Calculated properties

CaNi4Ga8 (space group I4/mmm); DFT (r2SCAN); average volume per atom: 14.2 Å³ per atom
LiEu2Mg (space group P4/mmm); r²SCAN+rVV10; average volume per atom: 32.3 Å³ per atom
RuIr2 (space group Immm); DFT (r2SCAN); average volume per atom: 14.0 Å³ per atom
Cr11Si24Te (space group C2), NSP calculation; r²SCANh; average volume per atom: 12.1 Å³ per atom
Cu2MgSiSe4 (space group I-4), NSP calculation; hybrid DFT (HSE06); average volume per atom: 22.3 Å³ per atom; vs experimental value: Cu2MgSiSe4 (Pmn21): volume = 21.98 Å³/atom (293 K, diffraction)
Sc23Al40AsO96 (space group C222); DFT (r2SCAN); average volume per atom: 9.9 Å³ per atom
CaCu (space group Pnma); r²SCAN+rVV10; average volume per atom: 23.2 Å³ per atom
ErAlF6 (space group Fm-3m); r²SCAN+rVV10; average volume per atom: 15.2 Å³ per atom
ScRhSb (space group F-43m); DFT (r2SCAN); average volume per atom: 20.7 Å³ per atom
Zr5Sn3O (space group P6_3/mcm); r²SCAN+rVV10; average volume per atom: 19.6 Å³ per atom
Ti3MoC3 (space group Cmcm); DFT (PBEsol); average volume per atom: 11.0 Å³ per atom
Al4SbP3 (space group Amm2); r²SCAN+rVV10; average volume per atom: 22.4 Å³ per atom
VTe7S8O32 (space group P1); DFT (r2SCAN); average volume per atom: 14.9 Å³ per atom
thortveitite-type dicalcium diarsenate (space group C2/m); r²SCAN+rVV10; average volume per atom: 14.2 Å³ per atom
CaAg2Se2 (space group P-3m1); DFT (r2SCAN); average volume per atom: 23.1 Å³ per atom
Bi2Sb2Te3Se3 (space group R3m); r²SCAN+rVV10; average volume per atom: 31.0 Å³ per atom
Ba6Zn2Ga (space group Fmmm); r²SCAN+rVV10; average volume per atom: 42.5 Å³ per atom
Ca2Bi10O17 (space group P1); r²SCAN+rVV10; average volume per atom: 16.7 Å³ per atom
Ti2NbAlB8 (space group P6/mmm); DFT (r2SCAN); average volume per atom: 8.7 Å³ per atom
Ba4BiS2 (space group Cmcm); DFT-LDA; average volume per atom: 36.0 Å³ per atom
Ti3TaN (space group Pm-3m); DFT (r2SCAN); average volume per atom: 14.4 Å³ per atom
GaAlN2 (space group P3m1); hybrid DFT (HSE06); average volume per atom: 10.9 Å³ per atom
AgCd2InS4 (space group Cm); r²SCAN+rVV10; average volume per atom: 24.6 Å³ per atom
Na4US5 (space group I4/m); DFT (r2SCAN); average volume per atom: 22.2 Å³ per atom